{"formula": "AlBNP", "sg": "P3m1", "case": "on the lattice of GaBNP", "xc": "r2SCAN+rVV10", "density of states within about 0.2 eV of the Fermi level [states/eV per atom]": 0.132}
{"formula": "monoclinic MnCoB8", "sg": "P2/m", "xc": "rSCAN", "computed band gap [eV]": 0.00}
{"formula": "orthorhombic RuFe5Pt2", "sg": "Cmmm", "xc": "GGA-PBE", "computed band gap [eV]": 0.00}
{"formula": "monoclinic TaNbV2O10", "sg": "Pm", "case": "+1% biaxial strain in the (100) plane", "xc": "PW91", "computed band gap [eV]": 1.41}
{"formula": "orthorhombic MnSnBi", "sg": "Fmmm", "case": "-0.75% biaxial strain in the (010) plane", "xc": "MACE-MPA-0 (machine-learned potential)", "energy relative to the unstrained cell [meV/atom]": 0.841, "mean in-plane stress, positive in tension [GPa]": -0.810}
{"formula": "orthorhombic Cd2ZnTe3", "sg": "Imm2", "case": "+0.75% uniaxial strain along [001]", "xc": "GGA-PBEsol", "lowest optical phonon at the zone centre (negative if imaginary) [cm⁻¹]": 36.16}
{"formula": "cubic Cs2IBr", "sg": "Fm-3m", "case": "+1.6% biaxial strain in the (001) plane", "xc": "GGA-PBE", "remark": "without LO-TO splitting", "highest zone-center phonon frequency [cm-1]": 59}
{"formula": "orthorhombic aluminum(III) oxide", "sg": "Pnnm", "case": "at 4 GPa", "xc": "GGA-PBE", "remark": "without LO-TO splitting", "highest zone-center phonon frequency [cm-1]": 1168, "measured": "Al2O3 (corundum, R-3c) at ambient pressure: highest zone-centre phonon = 751 cm⁻¹ (ceramic, Raman backscattering)"}
{"formula": "trigonal Ba2NF", "sg": "P-3m1", "case": "+3% biaxial strain in the (0001) plane", "xc": "GGA-PBE", "remark": "without LO-TO splitting", "highest zone-center phonon frequency [cm-1]": 385}
{"formula": "orthorhombic W2MoSi6", "sg": "C222", "case": "-1.6% biaxial strain in the (100) plane", "xc": "PET-MAD-S 1.6 (machine-learned potential)", "volume [Å³/atom]": 12.9}
{"formula": "pyrite platinum diphosphide", "case": "+3% biaxial strain in the (001) plane", "xc": "PET-OMat-S (machine-learned potential)", "energy relative to the unstrained cell [meV/atom]": 33.34, "mean in-plane stress, positive in tension [GPa]": 10.53}
{"formula": "rhombohedral sodium bismuth disulfide", "sg": "R-3m", "case": "-0.8% biaxial strain in the (0001) plane", "xc": "DFT-LDA", "mean electron effective mass [m_e]": 0.22}
{"formula": "tetragonal CaSrTi2O6", "sg": "P4mm", "case": "+3% biaxial strain in the (001) plane", "xc": "GGA-PBE", "remark": "doubtful", "hole mass (harmonic mean over directions) [m_e]": 1.289}
{"formula": "tetragonal Pb2ZrNbO6", "sg": "P4/mmm", "case": "at 4 GPa", "xc": "DFT-LDA", "density of states within about 0.2 eV of the Fermi level [states/eV per atom]": 0.409}
{"formula": "monoclinic BaLuAl4Ge4", "sg": "P2/m", "xc": "SevenNet-0 (machine-learned potential)", "lowest optical phonon at the zone centre (negative if imaginary) [cm⁻¹]": 23.00}
{"formula": "beta-carborundum", "xc": "GGA-PBEsol", "lattice constant a [Å]": 4.359, "density [g/cm³]": 3.215, "mean distance to the nearest neighbour [Å]": 1.888, "shortest distance from Si to its first shell of neighbours [Å]": 1.888, "longest distance from Si to its first shell of neighbours [Å]": 1.888, "measured": "a = 4.36 Å (3C, 300 K), density = 3.17 g/cm³ (β, whiskers)"}
{"formula": "Ag2As2S3Te3", "sg": "Cm", "case": "on the lattice of Ag2Sb2S3Te3", "xc": "LAK", "density of states within about 0.2 eV of the Fermi level [states/eV per atom]": 0.286}
{"formula": "6H-ZnS", "sg": "P63mc", "case": "started as P63mc", "xc": "GGA-PBE", "energy relative to the R3m structure [meV/atom]": -0.33}
{"formula": "tetragonal CuInSn", "sg": "I4mm", "xc": "AM05", "formation energy [eV/atom]": 0.08}
{"formula": "monoclinic Zr2PtNiSi4", "sg": "Pm", "case": "-1% biaxial strain in the (001) plane", "xc": "DFT-LDA", "density of states within about 0.2 eV of the Fermi level [states/eV per atom]": 0.276}
{"formula": "hexagonal GdYN2", "sg": "P-6m2", "case": "at 10 GPa", "xc": "AM05+U", "volume [Å³/atom]": 16.2}
{"formula": "orthorhombic GaB7N7P", "sg": "Imm2", "xc": "PBE+D3(BJ)", "density [g/cm³]": 2.722, "mean distance to the nearest neighbour [Å]": 1.521, "lattice constant a [Å]": 2.632, "lattice constant b [Å]": 26.34, "lattice constant c [Å]": 4.830, "mean distance from the Ga site to its first shell of neighbours [Å]": 1.610}
{"formula": "monoclinic TaNbO4", "sg": "P21/c", "xc": "MACE-MPA-0 (machine-learned potential)", "formation energy [eV/atom]": -2.69}
{"formula": "tetragonal Ba5Ni2CrO10", "sg": "I4/mmm", "xc": "r²SCAN", "largest spin moment on one atom [μB]": 2.490}
{"formula": "ZrTiV4Si12", "sg": "P2", "xc": "vdW-DF-cx", "formation energy [eV/atom]": -0.53}
{"formula": "monoclinic GeSiO4", "sg": "P21", "xc": "PBE+D3", "computed band gap [eV]": 4.08}
{"formula": "orthorhombic hafnium germanate", "sg": "Cmmm", "xc": "r²SCAN", "hole mass (harmonic mean over directions) [m_e]": 1.641}
{"formula": "HgZn4Se4Te", "sg": "Imm2", "case": "+1.2% biaxial strain in the (001) plane", "xc": "GGA-PBE", "longest distance from Te to its first shell of neighbours [Å]": 2.647, "strain normal to the (001) plane [%]": -1.435}
{"formula": "ZrSiO4", "sg": "P2", "xc": "SevenNet-l3i5 (machine-learned potential)", "volume [Å³/atom]": 19.3, "measured": "ZrSiO4 (I41/amd): volume = 10.91 Å³/atom (diffraction)"}
{"formula": "monoclinic Ca2FeNbO6", "sg": "P21/m", "xc": "r²SCAN", "computed gap between filled and empty bands at the mesh's k-points, which can be wider than the band gap (0 if under 0.1 eV) [eV]": 1.24}
{"formula": "face-centered cubic iridium", "xc": "GGA-PBEsol", "density of states within about 0.2 eV of the Fermi level [states/eV per atom]": 0.893, "mean Fermi velocity [10⁵ m/s]": 8.022, "shear modulus (Hill average) [GPa]": 243.2, "Young's modulus (Hill average) [GPa]": 604.5, "elastic constant C11 [GPa]": 646.6, "elastic constant C12 [GPa]": 264.0, "measured": "shear modulus = 209 GPa (fcc), Young's modulus = 517 GPa (fcc, 293 K, static), C11 = 580 GPa (single crystal, 300 K), C12 = 242 GPa (single crystal, 300 K)"}
{"formula": "monoclinic diniobium pentoxide", "sg": "P2/m", "xc": "MACE-MPA-0+D3(BJ) (machine-learned potential)", "remark": "doubtful", "formation energy [eV/atom]": -2.68, "measured": "formation enthalpy = -454 kcal/mol (high-temperature form, 298 K)"}